La3Fe5HfO14 (P321); r2SCAN meta-GGA; theoretical E_CBM − E_VBM over the mesh k-points only (may exceed the true Eg, taken as 0 if below 0.1 eV): 1.97 eV
VCuBr2F (P2/m), at 10 GPa; PBEsol+U; largest on-site spin moment: 2.655 μB
Ga2AlSb3 (C2/m), +2% (001) biaxial strain, out-of-plane dimension fixed; r²SCAN+D4; density of electronic states g(E) within roughly 0.2 eV on either side of the Fermi level: 0.338 states/eV per atom
Ca2LuTaO6 (P4/mmm); DFT (PBE) (remark: doubtful); formation enthalpy: -2.99 eV atom⁻¹
ordered In0.25Ga0.75Se (P3m1); SevenNet-0 (machine-learned potential) (remark: doubtful: it includes the strain energy of another functional's geometry); formation enthalpy: -0.55 eV atom⁻¹
AgLiTa2O6 (R3); SevenNet-l3i5 (machine-learned potential); elastic stiffness c44: 47.73 GPa; Poisson's ratio (Voigt–Reuss–Hill average): 0.278; vL (polycrystal): 4.735 km s⁻¹; transverse wave speed cT in a polycrystalline solid: 2.627 km s⁻¹; θD^el: 381.7 K
ordered Mg0.6Cd0.4O (Immm), fixed Mg3Zn2O5 cell; DFT (PBE); bulk elastic modulus: 240 GPa
Pd8Pb3Si (P-6m2); r2SCAN meta-GGA; a: 4.526 Å; unit-cell edge length c: 11.72 Å; volumetric mass density: 11.98 g/cm3; mean NN distance: 2.628 Å; min. Pb–1NN distance: 2.613 Å; d_max from Pb to its first coordination shell: 3.107 Å
W2MoO9 (Cmmm); DFT (PBEsol) (remark: doubtful: the gap is so narrow that the bands may be inverted); average electron effective mass: 0.23 m₀
SnGeIn4Te8, free-standing 2D crystal; DFT (PBE); density of electronic states g(E) within roughly 0.2 eV on either side of the Fermi level: 0.259 states/eV per atom
Ru11Rh (Amm2); DFT (PBEsol); density of electronic states g(E) within roughly 0.4 eV on either side of the Fermi level: 0.817 states/eV per atom
KRbMn2F6 (Fm-3m), (001) in-plane biaxial strain of +2.25%; DFT (PBEsol) (remark: doubtful: the result may have an error that comes from the set-up or the analysis); largest on-site spin moment: 4.124 μB
MnCo3 (P4/mmm), (001) in-plane biaxial strain of -1%; r²SCAN+rVV10; net spin moment: 2.22 μB/atom; vs measured: unstrained Co0.75Mn0.25 (alloy, Fm-3m): saturation moment per atom 0.5 μB (magnetisation)
Sc2Fe17C3 (R-3m), +2.4% uniaxial deformation along [0001]; revTPSS; net spin moment: 1.52 μB/atom
vacancy-ordered double perovskite K2PtBr6 (Fm-3m), (001) in-plane biaxial strain of +3%; HSE06@PBE; theoretical band gap Eg: 1.77 eV
cubic Si3N4; DFT (PBEsol); average electron effective mass: 0.38 m₀; vs measured: Si3N4 (amorphous): electron mass 0.5 m_e (film, approximate value)